DFT results

1. 3R-WS2 (R3m): PET-OMAD-S+D3(BJ) (machine-learned potential) volume 16.5 Å³ per atom [experiment: volume 17.74 Å³/atom (diffraction)]
2. ordered Mg0.25Zn0.75O (I-42m), (100) in-plane biaxial strain of -0.75%: PBE energy relative to the unstrained cell 0.496 meV/atom, mean in-plane stress, positive in tension -0.777 GPa
3. SnGe (R-3m), +0.75% uniaxial strain along [11-20]: PBE+SOC calculated band gap 0.00 eV
4. NiSi2 (Fm-3m): GFN1-xTB (tight binding) volume 15.0 Å³ per atom [experiment: volume 13.17 Å³/atom (diffraction)]
5. Li4MgPbO4 (C2/m): PBEsol calculated band gap 0.00 eV
6. LaScBr4Cl2 (Pm), -1.5% uniaxial strain parallel to [001]: PBEsol energy relative to the unstrained cell 0.195 meV/atom, uniaxial stress, positive in tension -0.151 GPa
7. Sr2ScS3F (I4mm), pressurized to 3 GPa: PBE change in volume -4.909 %
8. ordered Cd0.5Zn0.5S0.5Se0.5 (Pmm2), (001) in-plane biaxial strain of +0.8%: GLLB-SC mean electron mass 0.14 electron masses
9. CoPdGeSi (Pmm2): MS2 mean Fermi velocity 3.872 10⁵ m/s
10. γ-CuBr (F-43m): LDA shear modulus (Hill average) 10.19 GPa, Young's modulus (Hill average) 29.17 GPa, elastic constant C11 76.60 GPa, elastic constant C12 66.78 GPa, elastic constant C44 16.55 GPa [experiment: C11 43.5 GPa, C12 34.9 GPa, C44 14.7 GPa]
11. Y3Au3Sb4 (I-43d): PBEsol volume 23.5 Å³ per atom [experiment: volume 23.66 Å³/atom (diffraction)]
12. InGa2Bi3 (I-4m2): PBEsol density of states within about 0.2 eV of the Fermi level 0.147 states/eV per atom
13. NiSi (P63/mmc), started as NiAs type: PW91 (remark: doubtful: it includes the strain energy of another functional's geometry) energy relative to the P213 structure -31.94 meV/atom
14. cubic BaZrO3 (Pm-3m): revPBE volume 15.4 Å³ per atom [experiment: volume 14.73 Å³/atom (diffraction)]
15. W3ZrSe4Te4 (P3m1): rev-vdW-DF2 volume 23.9 Å³ per atom
16. MgSeO4 (Cmcm): PBEsol calculated smallest direct gap 3.248 eV
17. ordered MgS0.5Se0.5 (R3m): HSE06 (remark: doubtful: it includes the strain energy of another functional's geometry) energy relative to the P-4m2 order 2.378 meV/atom
18. Ga2AlPAs2 (I-4m2), -3.6% biaxial strain parallel to (100), zero out-of-plane strain: PBEsol mean distance to the nearest neighbour 2.348 Å, shortest distance from As to its first shell of neighbours 2.377 Å, longest distance from As to its first shell of neighbours 2.394 Å
19. La3Co4Pt2Ge6 (P4mm): PBE lattice constant a 4.249 Å, lattice constant c 30.06 Å
20. rock-salt ScN (Fm-3m): r2SCAN volume 11.5 Å³ per atom [experiment: volume 10.94 Å³/atom (diffraction)]
21. orthorhombic MgGeN2 (Pna2_1): HSE06@PBE calculated smallest direct gap 4.093 eV [experiment: MgGeN2 (Pna21): band gap 4.28 eV (film, optical transmittance)]
22. rock-salt SrO (Fm-3m), -2% uniaxial strain along [001]: PBEsol (remark: without LO-TO splitting) top optical phonon 255 cm⁻¹ [experiment: unstrained SrO (Fm-3m): highest zone-centre phonon 224 cm⁻¹]
23. La2WO6 (I-42m), +2% biaxial strain in the (001) plane: PBEsol strain normal to the (001) plane -2.162 %
24. WTi3Si4 (Pmm2), -0.5% uniaxial strain parallel to [001]: r2SCAN lattice constant a 3.014 Å, lattice constant b 8.126 Å, lattice constant c 4.811 Å, density 6.199 g/cm³, mean distance to the nearest neighbour 2.615 Å, shortest distance from Si to its first shell of neighbours 2.592 Å
25. ε-FeSi, +1.6% uniaxial strain parallel to [111]: PBE (remark: without LO-TO splitting) top optical phonon 464 cm⁻¹ [experiment: unstrained FeSi (cubic B20, P213): highest zone-centre phonon 454 cm⁻¹ (single crystal, 4 K, far-infrared reflectivity)]
26. Ta4Ag (I4/mmm): PBE density of states within about 0.2 eV of the Fermi level 1.074 states/eV per atom
27. L12 Fe3Ni: PBE energy of formation 0.05 eV per atom
28. InBAl2As4 (Pm): SevenNet-0 (machine-learned potential) volume 22.0 Å³ per atom
29. Cs2CuSbF6 (P4/mmm): PBEsol shear modulus (Hill average) 13.43 GPa, Young's modulus (Hill average) 34.77 GPa, elastic constant C11 94.98 GPa, elastic constant C12 40.26 GPa, elastic constant C13 17.19 GPa, elastic constant C33 16.80 GPa
30. K2OsF5Br (I4mm): RPBE net moment 0.22 μB per atom
31. Sr2HfLaO6 (Fm-3m): LAK density of states within about 0.2 eV of the Fermi level 0.599 states/eV per atom
32. CoCuGe2 (Pmn2_1), (100) in-plane biaxial strain of -0.5%: SevenNet-0 (machine-learned potential) volume 13.9 Å³ per atom